First-principles data

rhombohedral Ti3MoB4 [No. 166] was studied in DFT-r2SCAN, where its volume equals 11.4 Å³ per atom.
When unstrained C18H16N2O4 (P-1) is measured, the volume is 9.92 Å³/atom (293 K, diffraction). Within rVV10, triclinic C18H16N2O4 [No. 2] ((100)-plane biaxial strain: -3%) is found to have a volume of 9.1 Å³ per atom.
triclinic CuFeBr2I2 [No. 1] was studied in DFT-r2SCAN, where its volume equals 33.7 Å³ per atom.
rhombohedral KRhF6 [No. 148] ((10-10)-plane biaxial strain: +2%) was studied in DFT-r2SCAN, where its volume equals 14.5 Å³ per atom.
Within rev-vdW-DF2, rhombohedral HfTiSnS6 [No. 148] (+0.75% [11-20] uniaxial strain) is found to have a volume of 21.7 Å³ per atom.
monoclinic ordered MgGeP1.5As0.5 [No. 6] (-1% [001] uniaxial strain) was studied in DFT-PBEsol, where its volume equals 22.7 Å³ per atom.
Measurements on ZnSiO3 (C2/c) find a volume of 11.05 Å³/atom (diffraction). ZnSiO3 [R-3c] was studied in DFT-HSE06, where its volume equals 8.3 Å³ per atom.
HfZr3Zn2Al6 [R3m] was studied in DFT-r2SCAN, where its volume equals 17.1 Å³ per atom.
Within DFT-PBEsol, trigonal Th2ZrO6 [No. 164] is found to have a volume of 13.2 Å³ per atom.
Within DFT-r2SCAN, Mn4HgGaC2 [P-6m2] (no spin) is found to have a volume of 11.4 Å³ per atom.
cubic VMnFeGa [No. 216] (+1.2% [111] uniaxial strain) was studied in DFT-PBEsol, where its volume equals 11.6 Å³ per atom.
Within Stillinger-Weber (force field), CdZn3Te4 [I-42m] is found to have a volume of 29.7 Å³ per atom.